Formula & Space group & Case & Functional & Remark & top zone-centre optical mode [cm⁻¹] & expt. \\
\hline
As$_{2}$PbSe$_{2}$Te$_{2}$ & R-3m & - & LDA & without LO-TO splitting & 216 & - \\
In3P2Sb & I-4m2 & - & GGA-PBEsol & without LO-TO splitting & 300 & In3P2Sb (alloy, F-43m): highest zone-centre phonon = 295 cm⁻¹ (film, room-temperature Raman scattering) \\
C$_{6}$NbTa$_{2}$W$_{3}$ & Cm & - & PET-OMat-S (machine-learned potential) & without LO-TO splitting & 628 & - \\
GeN$_{8}$Si$_{3}$Sn$_{2}$ & Pm & - & SevenNet-0 (machine-learned potential) & without LO-TO splitting & 886 & - \\
Ge$_{5}$N$_{8}$Si & Pm & uniaxially strained by +1.5% along [001] & GGA-PBEsol & without LO-TO splitting & 929 & - \\
C$_{2}$SiW & P3m1 & - & MACE-MPA-0 (machine-learned potential) & without LO-TO splitting & 741 & - \\
Bi$_{2}$S$_{3}$Sb & P-3m1 & - & PET-OMat-S (machine-learned potential) & without LO-TO splitting & 209 & - \\
O$_{3}$W & Cmcm & +1.5% [001]/[100] shear strain & r²SCAN & without LO-TO splitting & 1009 & - \\